PBE0@PBE gives barium zinc oxysulfide [Cmcm, no. 63] (+3.6% (100) biaxial strain) a calculated direct band gap of 4.403 eV.
SevenNet-0 (machine-learned potential) gives Co₃Fe [C2/m, no. 12] (+1.2% (001) biaxial strain) an atomic volume of 11 A^3/atom.
DFT-PBEsol gives TaNb₃N₄ [P6̄m2, no. 187] (under uniaxial strain of -0.75% in the [0001] direction) an average lateral strain of 0.136 %.
PBE+D3(BJ) predicts that InGaSeTe [R3m, no. 160] has a length of lattice vector a of 4.050 Å, a unit-cell parameter c of 25.02 Å, a crystal density of 5.480 g/cc and an average nearest-neighbor distance of 2.639 Å.
DFT-r2SCAN predicts that VReS₄ [P3̄m1, no. 164] has an electronic DOS in a window of about ±0.4 eV centered on the Fermi energy of 0.527 states/eV per atom, a spin polarisation near the Fermi level of -9.10 % and a maximum atom-resolved spin moment of 0.792 μ_B.
PET-MAD-S 1.6 (machine-learned potential) predicts that ferroelectric lithium tantalate has an atomic volume of 10 A^3/atom. Measurements on it find a volume of 10.56 Å³/atom (diffraction).
MACE-MPA-0 (machine-learned potential) predicts that Ag₂PbSnS₅ [P3m1, no. 156] (remark: doubtful: it includes the strain energy of another functional's geometry) has an enthalpy of formation of -0.1 eV atom⁻¹.
DFT-PBEsol predicts that Rb₃As₅O₉ [P31m, no. 157] has an enthalpy of formation of -1.5 eV atom⁻¹.
DFT-PBE gives Pt₃NiGeSi₃ [Pm, no. 6] (-0.8% (001) biaxial strain) a length of lattice vector a of 5.500 Å, a cell parameter along the b axis of 3.563 Å, a unit-cell parameter c of 6.090 Å, a crystal density of 11.14 g/cc, an average nearest-neighbor distance of 2.395 Å and a minimum first-shell coordination distance d_min of Pt of 2.359 Å.
DFT-PBEsol gives ZrCd2 [I4/mmm] (+1.5% biaxial strain in the (001) plane) a calculated band gap of 0.0 eV.
DFT-PBEsol predicts that KMgYN₂ [P4̄m2, no. 115] (at a pressure of 1 GPa) has a static εr of 12.
DFT-PBEsol predicts that MnFePtNi₅ [P4/mmm, no. 123] (-1.5% biaxial (100) strain at constant perpendicular cell length) has a magnetic moment per atom of 1.2 μB per atom.
PBE+D3(BJ) predicts that Mo2SSe2Te [Cm] has a length of lattice vector a of 26.32 Å, a cell parameter along the b axis of 3.296 Å, a unit-cell parameter c of 5.704 Å, a crystal density of 7.005 g/cc, an average nearest-neighbor distance of 2.520 Å and a ∠(a, c) of the conventional cell of 102.5 degrees.
DFT-PBE predicts that InGaAlP₃ [P3m1, no. 156] has an enthalpy of formation of -0.4 eV atom⁻¹.
DFT-PBE predicts that NaCl-type titanium monoboride has an atomic volume of 12 A^3/atom. Measurements on TiB (Pnma) find a volume of 10.67 Å³/atom (diffraction).
PBEsol+D3(BJ) gives β-magnesium dichloride (+1% (0001) biaxial strain) a directionally averaged hole effective mass (harmonic mean) of 0.937 m_0, a total energy per atom referenced to zero strain of 1.102 meV per atom and a ⟨σ∥⟩ (tension positive) of 0.834 GPa.
DFT-PBEsol gives In₂AlAs₃ [Cc, no. 9] (-2% (010) biaxial strain) a length of lattice vector a of 7.132 Å, a cell parameter along the b axis of 12.81 Å, a unit-cell parameter c of 7.132 Å, a crystal density of 5.203 g/cc, an average nearest-neighbor distance of 2.492 Å and a minimum first-shell coordination distance d_min of As of 2.432 Å.
DFT-PBE predicts that AlAg [C2/m, no. 12] (+1% biaxial (100) strain at constant perpendicular cell length) has an electronic DOS in a window of about ±0.2 eV centered on the Fermi energy of 0.376 states/eV per atom, an average electron speed at the Fermi level of 9.399 10⁵ m/s, a total energy per atom referenced to zero strain of 1.995 meV per atom and a ⟨σ∥⟩ (tension positive) of 1.810 GPa.
HSE06@PBE gives a sheet of Ga4Te2SeS (remark: doubtful) an ionization potential of 6.0 eV.
DFT-PBEsol predicts that LiNbSe₃ [P4mm, no. 99] has an enthalpy of formation of -0.6 eV atom⁻¹.
PET-OMat-S (machine-learned potential) predicts that Ni₆GeSi₅ [Pmm2, no. 25] (remark: doubtful: it relaxed to a cell whose proportions differ from the given one's by over 8%) has an enthalpy of formation of -0.4 eV atom⁻¹.
DFT-PBEsol predicts that HfVTi₂O₈ [Cmm2, no. 35] (-1% (100) biaxial strain) (remark: doubtful) has a spin polarisation near the Fermi level of 92.89 % and a total energy per atom referenced to zero strain of 4.196 meV per atom.
DFT-PBEsol gives PdFePt2Ni4 [Pmmm] an electronic DOS in a window of about ±0.2 eV centered on the Fermi energy of 1.096 states/eV per atom, a spin polarisation near the Fermi level of -44.88 % and a maximum atom-resolved spin moment of 2.886 μ_B.
DFT-PBE gives Sn₂GeSiSe₈ [Pmmm, no. 47] an enthalpy of formation of 0.0 eV atom⁻¹.
PET-OMat-S (machine-learned potential) predicts that Al4N3P [P3m1] has a polycrystalline shear modulus in the Voigt-Reuss-Hill approximation of 79.71 GPa, a VRH-averaged elastic modulus E of 201.5 GPa, an elastic stiffness constant C11 of 239.4 GPa, an elastic stiffness constant C12 of 77.36 GPa, an elastic stiffness constant C13 of 91.44 GPa and an elastic stiffness constant C33 of 288.2 GPa.
DFT (LDA) predicts that rock-salt tin(II) selenide (+1.2% (110) biaxial strain) has an atomic volume of 26 A^3/atom. Experiment gives unstrained SnSe (Fm-3m) a volume of 27.27 Å³/atom (diffraction).
DFT-PBE predicts that RbAu₂Br₃ [Cmcm, no. 63] has a crystal density of 5.799 g/cc, an average nearest-neighbor distance of 2.821 Å, a length of lattice vector a of 10.58 Å, a cell parameter along the b axis of 13.83 Å, a unit-cell parameter c of 5.631 Å and a ⟨dNN⟩ (Rb site, 8-fold coordination) of 3.643 Å.
SevenNet-l3i5 (machine-learned potential) predicts that C14 W₂Ni₃Si (under uniaxial strain of -0.5% in the [0001] direction) has an atomic volume of 12 A^3/atom.
DFT (LDA) predicts that boron nitride [P6₃/mmc, no. 194] (-0.5% (0001) biaxial strain) has an atomic volume of 9 A^3/atom. Experiment gives unstrained BN (P63/mmc) a volume of 9.04 Å³/atom (diffraction).
DFT-PBEsol gives CoMnP [Pnma] a magnetic moment per atom of 1.0 μB per atom. As measured, it has a net moment of 1.01 μB/atom (from the magnetisation).
DFT-PBEsol predicts that InGa₃Al₂P₂As₄ [P1, no. 1] (P1 atomic arrangement with 43% mixed pairs) has a calculated band gap of 0.9 eV.
revPBE gives WZ gallium(III) arsenide (remark: without LO-TO splitting) an ω_max(Γ) of 250 cm⁻¹. Experiment gives GaAs (P63mc) a highest zone-centre phonon of 267 cm⁻¹ (nanostructure, Raman scattering at room temperature).